Simulation summary

According to PET-OMAD-S (machine-learned potential), B2 CaPd has an isotropic aggregate V_P of 3.808 km s⁻¹, an isotropic aggregate V_S of 1.790 km s⁻¹ and a Debye temperature from elastic constants of 218.0 K. At the DFT (PBEsol) level, RuVNbC in P-6m2 shows a lowest q = 0 optical phonon frequency ν_opt (minus sign if imaginary) of 51.40 cm^-1. At the GFN1-xTB (tight binding) level, 2H-silicon carbide ((0001) biaxial strain, ε_∥ = +1.6%, ε_⊥ = 0) shows an E_strained − E_unstrained of 9.037 meV atom⁻¹ and an avg. in-plane stress (+ = tension) of 7.741 GPa. At the DFT (r2SCAN) level, CuPd₂Sb in P3m1 (remark: without LO-TO splitting) shows a highest phonon wavenumber at q = 0 (without LO–TO splitting) of 221 cm^-1. As measured, unstrained PbSe (Fm-3m) has a zone-centre TO phonon of 44 cm⁻¹ (300 K). According to PET-MAD-S 1.6 (machine-learned potential), rocksalt lead selenide (-0.8% biaxial strain parallel to (001)) (remark: without LO-TO splitting) has a highest phonon wavenumber at q = 0 (without LO–TO splitting) of 57 cm^-1. According to PET-MAD-S 1.6 (machine-learned potential), GaB₃P₄ in P-43m has a Hill shear modulus of 111.8 GPa, an E_VRH of 265.2 GPa, a highest zone-center phonon frequency of the computed cell of 720.7 cm^-1, a mixing enthalpy with respect to F-43m BP and F-43m GaP of 207.3 meV atom⁻¹, a Poisson's ratio (Hill) of 0.186 and an empirical-model Hv of 16.89 GPa. In the lab, Mg (hcp, P63/mmc) at ambient pressure shows a highest zone-centre phonon of 7.23 THz (290 K, Γ3+ mode, from force-constant fit to measured phonon data). At the MEAM (force field) level, hcp magnesium in P6₃/mmc (under an applied pressure of 2 GPa) (remark: without LO-TO splitting) shows a highest phonon wavenumber at q = 0 (without LO–TO splitting) of 271 cm^-1. Experiment gives CdSe (P63mc) a volume of 28.05 Å³/atom (diffraction). According to DFT (PBEsol), wurtzite CdSe in P63mc has an atomic volume of 28.2 A^3/atom. According to PET-OMat-S (machine-learned potential), PtCuAg in F-43m (remark: without LO-TO splitting) has a highest phonon wavenumber at q = 0 (without LO–TO splitting) of 214 cm^-1. At the DFT (LDA) level, GaBP2 in P3m1 (at 3 GPa) shows an atomic volume of 14.9 A^3/atom. According to DFT (r2SCAN), purple plague (AuAl₂) in Fm-3m (-1% biaxial strain parallel to (001)) has a density of states N(E) averaged over approximately E_F ± 0.2 eV of 0.292 states/eV per atom, a mean Fermi velocity ⟨v_F⟩ of 11.12 10⁵ m/s, an intraband plasma frequency ω_p (isotropic average) of 7.770 eV, a basal-plane Drude plasma energy ħω_p of 7.698 eV, a ħω_p,c of 7.913 eV and a direction-averaged ρλ of 10.05 10⁻¹⁶ Ω m². Measurements on Hf (P63/mmc) find a volume of 22.35 Å³/atom (diffraction). According to SCAN, Hf (hafnium) in Fm-3m has an atomic volume of 21.7 A^3/atom.